First-principles data

| Formula | Symmetry | System | Functional | Calculated Eg [eV] | experiment |
|---|---|---|---|---|---|
| SnGaBaH | No. 156 | in the SrGaSnH lattice | DFT (LDA) | 0.53 | - |
| SnZnPAs | No. 24 | - | PBE0 | 1.79 | - |
| MoWS2Se2 | No. 156 | - | DFT-HSE06 | 1.20 | MoWS2Se2 (alloy, P63/mmc): optical gap = 1.74 eV (nanostructure, UV-Vis absorbance) |
| GaVC2 | P63mc | - | GW (G0W0@PBE) | 0.82 | - |
| ordered Ga0.5Al0.5Sb | No. 115 | - | PBE0 | 1.64 | - |
| PbZn2GeO6 | No. 146 | in the Zn2SnGeO6 lattice | HSE06@PBE | 1.99 | - |
| perovskite-type RbNbO3 | Amm2 | +2% biaxial strain in the (001) plane | HSE06@PBE | 4.03 | - |
| Ga5YN6 | No. 164 | in the YSc5N6 lattice | DFT (LDA) | 0.00 | - |
| TiWRu2 | P4/mmm | - | revPBE | 0.00 | - |
| alpha-TeO2 | P41212 | - | DFT-r2SCAN | 3.42 | optical gap = 3.75 eV (α) |
| ZrHf4S2Se8 | No. 164 | at 3 GPa | DFT-PBEsol | 0.00 | - |
| Ge2SnN4 | No. 6 | - | HSE06@PBE | 2.39 | - |
| GeSb2SeTe3 | - | sheet, +1.5% biaxial strain in its plane | HSE06@PBE | 0.41 | - |
| InAl2BN4 | Cm | - | DFT (LDA) | 1.83 | - |
| IrMoSe2Te2 | No. 10 | - | DFT-PBE | 0.00 | - |
| ReTaS2Se2 | No. 187 | - | LAK | 0.00 | - |